Simulation summary

1. NaScOsH6 (F-43m): HSE06 computed band gap Eg 4.02 eV
2. ordered Zr₀.₅Ti₀.₅Se₂ (P2/m), +3% equibiaxial strain in (100): HSE06+D3(BJ) (remark: doubtful) computed lowest direct bandgap 0.344 eV
3. CuHf₄Zn (P4/mmm): SevenNet-0 (machine-learned potential) isotropic shear modulus μ (Hill approximation) 17.38 GPa, VRH Young's modulus 49.43 GPa, elastic constant C11 126.0 GPa, elastic constant C12 110.0 GPa, elastic constant C13 93.92 GPa, elastic constant C33 113.5 GPa
4. SiGe (P-6m2), +3.6% shear strain between [0001] and [11-20]: GFN1-xTB (tight binding) strain energy Es 2.939 meV per atom, shearing stress 1.127 GPa
5. Cs2PdF3Cl (Amm2): LC-ωPBE wavenumber of the lowest-lying optical phonon at the Brillouin zone centre (negative if imaginary) 45.39 cm^-1
6. Al₂Ni (P-3m1): r2SCAN+rVV10 density of states within about 0.2 eV of the Fermi energy 0.366 states/eV per atom, Fermi velocity averaged over the Fermi surface 6.617 10⁵ m/s, direction-averaged ωp 6.380 eV, ħω_p,ab 6.329 eV, free-carrier plasma energy in the c direction 6.482 eV, direction-averaged ρλ 9.737 10⁻¹⁶ Ω m²
7. GaIn₂PSb₂ (P-4m2): PET-OMat-S (machine-learned potential) isotropic shear modulus μ (Hill approximation) 24.77 GPa, VRH Young's modulus 62.85 GPa, elastic constant C11 85.03 GPa, elastic constant C12 17.73 GPa, elastic constant C13 33.87 GPa, elastic constant C33 66.77 GPa
8. Cl₆CsLaNa₂ (R3): PBEsol wavenumber of the lowest-lying optical phonon at the Brillouin zone centre (negative if imaginary) 41.01 cm^-1, average electronic part of the relative permittivity 2.725, mean long-wavelength refractive index 1.651, birefringence n∥ − n⊥ relative to the optic axis -0.013
9. CuPdSb₂ (P-3m1), cell parameters taken from PdAuSb₂: LDA density of states within about 0.2 eV of the Fermi energy 0.395 states/eV per atom, Fermi velocity averaged over the Fermi surface 7.327 10⁵ m/s
10. CaCd₂K₂Te₄ (C2/m): MACE-MPA-0 (machine-learned potential) formation energy from the elements -0.97 eV/atom
11. ilmenite-type magnesium metagermanate, +1.5% equibiaxial strain in (10-10): ωB97X computed band gap Eg 10.95 eV; vs observed: unstrained MgGeO3 (Pbca): optical gap 5.68 eV (polycrystal, 295 K, diffuse reflectance)
12. Sb₂SeTe₂ (C2/m): optB88-vdW (remark: doubtful: the gap is so narrow that the bands may be crossed or inverted) computed band gap Eg 0.02 eV; vs observed: Sb2SeTe2 (alloy, R-3m): band gap 0.38 eV (4.2 K, infrared transmission)